Formula & Symmetry & System & lab value & Functional & Remark & Result \\
\hline
NaAu$_4$Sb$_2$ & No. 166 & - & - & PBE & - & volume 23 Å³/atom \\
WHfSTe3 & - & sheet & - & HSE06 & doubtful: this k-mesh is coarse for a metal & work function 5.0 eV \\
InS & - & 2D form & - & PBE0@PBE & - & computed band gap 3.5 eV \\
Hg2Mg2S3Se & P3m1 & - & - & PBEsol & - & elastic constant C44 13.78 GPa; Poisson's ratio (Hill average) 0.372; longitudinal speed of sound in a polycrystal 3.821 km/s; transverse speed of sound in a polycrystal 1.726 km/s; elastic Debye temperature 198.6 K \\
BiSbSeTe$_2$ & - & 2D form, in-plane uniaxial ε = +4.5%, ⊥ shortest lattice translation, other dimensions kept constant & - & PBE0@PBE & - & computed band gap 1.4 eV \\
B2AsSb & P-4m2 & +2% biaxial strain in the (001) plane, other dimensions held & - & MACE-MPA-0+D3(BJ) (machine-learned potential) & - & energy relative to the unstrained cell 11.28 meV/atom; mean in-plane stress, positive in tension 5.321 GPa \\
GeSi2N4 & Imma & -1.2% uniaxial strain along [100] & - & GFN1-xTB (tight binding) & - & computed smallest direct gap 1.367 eV \\
Ba$_3$O$_2$Se & No. 139 & - & - & PW91 & doubtful & hole mass (harmonic mean over directions) 0.941 m_e \\
BaTeF$_6$ & No. 43 & +1% uniaxial strain parallel to [010] & - & r2SCAN & - & computed smallest direct gap 6.010 eV \\
GaAl$_3$O$_6$ & No. 148 & +1% isotropic strain within the (0001) plane & GaAl3O6 (alloy, R-3c): band gap 7.88 eV (film, XPS energy-loss onset) & PBE0@PBE & - & computed band gap 6.8 eV \\
CaSrTi$_2$O$_6$ & No. 123 & pressurized to 1.5 GPa & - & PBEsol & - & computed smallest direct gap 2.106 eV \\
PbSn$_2$Se$_3$ & No. 164 & uniaxial ε_[0001] = -4.5%, ε$_⊥$ = 0 & - & PBE & - & computed band gap 0.0 eV \\